Q: What does DFT-r2SCAN give for trigonal NaGaH4 (sodium gallium hydride) (P3_121, No. 152)?
A: The ρ is 2.08 g/cm^3, the energy relative to competing phases is 9 meV atom⁻¹ and the cohesive energy (E_coh) is 2.37 eV per atom.

Q: What does DFT-r2SCAN give for rhombohedral RuAlBa2O6 (R-3m, No. 166)?
A: The maximum magnetic moment on an individual atom is 1.38 μB, the net magnetization is 0.00 T and the energy change from FM to the most stable non-FM ordering is -124 meV per magnetic atom.

Q: What does DFT-PBE give for tetragonal KAuF4 (potassium tetrafluoroaurate) (I4/mcm, No. 140)?
A: The computed minimum direct band gap is 2.41 eV.

Task: estimate the r2SCAN+rVV10 result for tetragonal NiK2O2 (I4/mmm, No. 139).
Answer: ρ 2.92 g/cm^3, energy relative to competing phases -18 meV atom⁻¹ and cohesive energy (E_coh) 3.84 eV per atom

Q: What does DFT-PBE give for cubic PtMgB (P2_13, No. 198) (without spin polarization)?
A: The ρ is 8.67 g/cm^3, the cohesive energy (E_coh) is 4.76 eV per atom and the electronic DOS g(EF) is 0.50 per eV per atom.

Q: What does r2SCAN+D4 give for tetragonal LiBH4 (lithium borohydride) (P4_2/nmc, No. 137)?
A: The net spin moment is 0.00 μB/atom.

Q: What does r2SCAN+rVV10 give for K2Ac3Te4 (P-3m1)?
A: The volume per atom is 43.5 Å³/atom.

Task: estimate the r2SCAN+rVV10 result for monoclinic Na(HF)2F·H2O (C2, No. 5).
Answer: ρ 1.88 g/cm^3 and cohesive energy (E_coh) 3.57 eV per atom

Task: estimate the DFT-r2SCAN result for orthorhombic ZnAuLa (Pnma, No. 62).
Answer: ρ 9.74 g/cm^3, energy relative to competing phases -22 meV atom⁻¹, cohesive energy (E_coh) 3.67 eV per atom and electronic DOS g(EF) 0.50 per eV per atom

Q: What does DFT-r2SCAN give for ZrNi8BeSi4 (I4/mcm)?
A: The formation energy is -0.56 eV per atom.

Q: What does DFT-r2SCAN give for tetragonal Gd4CBi2 (I4/mmm, No. 139)?
A: The shear modulus is 30 GPa and the elastic modulus is 77 GPa.

Q: What does r2SCAN+rVV10 give for trigonal PbCl2 (lead chloride) (P3, No. 143)?
A: The net spin moment is 0.00 μB/atom.

Task: estimate the DFT-PBE result for half-Heusler MgLiP.
Answer: ρ 1.90 g/cm^3, energy relative to competing phases -82 meV atom⁻¹ and cohesive energy (E_coh) 2.98 eV per atom

Q: What does DFT-r2SCAN give for Y4Co3Al5 (P-6m2)?
A: The computed band gap is 0.00 eV.

Q: What does r2SCAN+U give for cubic Fe2SrO4 (F-43m, No. 216)?
A: The formation energy is -1.71 eV per atom.

Task: estimate the DFT-r2SCAN result for tetragonal K2MoO4 (potassium molybdate) (I4_1/a, No. 88).
Answer: volume per atom 20.6 Å³/atom
In experiments on K2MoO4 (C2/m), the volume is 18.21 Å³/atom (diffraction).

Task: estimate the DFT-r2SCAN result for SrIr2PtIn4 (P4/mmm).
Answer: compression modulus 106 GPa

Task: estimate the DFT-r2SCAN result for TiNb2Ge2 (P4/mbm) (no spin).
Answer: volume per atom 16.4 Å³/atom

Task: estimate the DFT (LDA) result for Tl2PbCdSe4 (C2) (compare: mixture).
Answer: LDA equilibrium volume 25.32 Å³/atom and LDA formation energy -0.326 eV per atom

Q: What does DFT-r2SCAN give for AlNbN2 (P63mc)?
A: The formation energy is -1.24 eV per atom.

Q: What does r2SCAN linear response, Monte Carlo give for tetragonal CuCa2O2Br2 (I4/mmm, No. 139)?
A: The Néel point calculated by the linear-response method is 236 K.

Q: What does DFT-r2SCAN give for ReGaSi (P4/nmm)?
A: The computed minimum direct band gap is 0.94 eV.

Task: estimate the r2SCAN+U result for rhombohedral ScCoZn3O6 (R3m, No. 160).
Answer: ρ 5.26 g/cm^3 and energy relative to competing phases 81 meV atom⁻¹

Task: estimate the DFT-r2SCAN result for cubic GeSe2O6 (Pa-3, No. 205).
Answer: formation energy -1.12 eV per atom